Calculated properties

GGA-PBE gives Ag a volume per atom of 17.9 A^3/atom. In experiments on it, the volume is 16.87 Å³/atom (diffraction). PBE+D3 predicts that GaAs (pressurized to 1 GPa) has a volume per atom of 22.9 A^3/atom. As measured, GaAs (F-43m) at ambient pressure has a volume of 22.59 Å³/atom (diffraction). GGA-PBEsol gives Ti₂CN (R3̄m, rhombohedral) a volume per atom of 9.6 A^3/atom. PET-OMAD-S+D3(BJ) (machine-learned potential) predicts that GaAl₂N₃ (P3m1, trigonal) (under biaxial strain of -3% in the (0001) plane) has a volume per atom of 10.1 A^3/atom. GGA-PBE predicts that B1 NbC has a volume per atom of 11.2 A^3/atom. Experimentally, it has a volume of 11.16 Å³/atom (diffraction). PET-OMAD-S (machine-learned potential) gives GaBPSb (P3m1, trigonal) a volume per atom of 18.9 A^3/atom. GGA-PBEsol predicts that Mg₂TiSiO₆ (R3, rhombohedral) has a volume per atom of 9.5 A^3/atom. PET-OMAD-S+D3(BJ) (machine-learned potential) predicts that CaMg2Sb2 (P-3m1) (+0.5% biaxial strain in the (0001) plane) has a volume per atom of 26.5 A^3/atom. When unstrained CaMg2Sb2 (P-3m1) is measured, the volume is 28.51 Å³/atom (diffraction). r²SCAN predicts that tetragonal TlInSe₂ has a volume per atom of 28.9 A^3/atom. In the lab, TlInSe2 (I4/mcm) shows a volume of 27.77 Å³/atom (diffraction). GGA-PBE predicts that HfZr3C4 (Pm-3m) has a volume per atom of 12.9 A^3/atom. PBE+D3(BJ) gives perovskite KZnF₃ (pressurized to 12 GPa) a volume per atom of 12.3 A^3/atom. In the lab, KZnF3 (Pm-3m) at ambient pressure shows a volume of 13.29 Å³/atom (diffraction). GGA-PBEsol gives MoAl2 (P4/mmm) a volume per atom of 18.7 A^3/atom. DFT-LDA predicts that OsO₂ (P4₂/mnm, tetragonal) has a volume per atom of 10.5 A^3/atom. In the lab, OsO2 (P42/mnm) shows a volume of 10.75 Å³/atom (diffraction). rigid-ion Morse (force field) gives MgZnO2 (I41/amd) a volume per atom of 9.3 A^3/atom. r²SCAN predicts that rhombohedral NaN₃ (under biaxial strain of -1.6% in the (0001) plane) has a volume per atom of 13.8 A^3/atom. DFT-LDA gives ZrPtSi (F4̄3m, cubic) a volume per atom of 18.4 A^3/atom. Experiment gives ZrPtSi (Pnma) a volume of 16.17 Å³/atom (295 K, diffraction).